Q: What does PET-OMat-S (machine-learned potential) give for ordered Sn0.0625Ge0.0625Si0.875 in P-4m2, #115?
A: The cell volume per atom is 21.4 Å³/atom.

Task: estimate the PBE+D3(BJ) result for SbVP2I2 in P-6m2, #187.
Answer: cell volume per atom 24.9 Å³/atom

Task: estimate the DFT (PBEsol) result for ordered InTe0.5S0.5 in Fmmm, #69.
Answer: cell volume per atom 28.1 Å³/atom

Q: What does rigid-ion Morse (force field) give for MgZnO2 in P3m1?
A: The cell volume per atom is 11.8 Å³/atom.

Task: estimate the r2SCAN meta-GGA result for B2 NiGa in Pm-3m, #221.
Answer: cell volume per atom 11.9 Å³/atom
As measured, it has a volume of 12.02 Å³/atom (diffraction).

Q: What does DFT (PBEsol) give for zinc blende InP (uniaxially strained by -2% along [111])?
A: The cell volume per atom is 25.1 Å³/atom.
Experimentally, unstrained InP (F-43m) has a volume of 25.03 Å³/atom (diffraction).

Task: estimate the PBE+D3(BJ) result for WMo2VTe8 in Pm, #6 (biaxial ε∥ = -1.2%, (001) plane).
Answer: cell volume per atom 23.5 Å³/atom

Task: estimate the DFT (PBE) result for Fe2Si5 in P4/mmm, #123 (biaxial ε∥ = +3%, (001) plane).
Answer: cell volume per atom 13.9 Å³/atom

Q: What does PBEsol+D3 give for ordered HgS0.25Te0.75 in Pmm2, #25?
A: The cell volume per atom is 31.3 Å³/atom.

Q: What does r2SCAN meta-GGA give for CdPbSeTe in Pmm2, #25?
A: The cell volume per atom is 37.4 Å³/atom.

Q: What does DFT (PBE) give for delta-TaN in Fm-3m, #225?
A: The cell volume per atom is 10.8 Å³/atom.
In the lab, TaN (P6/mmm) shows a volume of 11.28 Å³/atom (diffraction).

Task: estimate the SevenNet-0 (machine-learned potential) result for CeOTe in F-43m, #216.
Answer: cell volume per atom 25.1 Å³/atom

Q: What does DFT (PBEsol) give for In4Te3 in R-3m, #166?
A: The cell volume per atom is 29.5 Å³/atom.
In the lab, In4Te3 (Pnnm) shows a volume of 31.62 Å³/atom (diffraction).

Q: What does PET-OMAD-S (machine-learned potential) give for InB2N2P in Imm2, #44?
A: The cell volume per atom is 16.4 Å³/atom.

Task: estimate the PET-OMat-S (machine-learned potential) result for MoFeB in Fmmm, #69.
Answer: cell volume per atom 10.8 Å³/atom

Q: What does r2SCAN meta-GGA give for ordered Zr0.5Ti0.5N in P4/mmm, #123?
A: The cell volume per atom is 11.0 Å³/atom.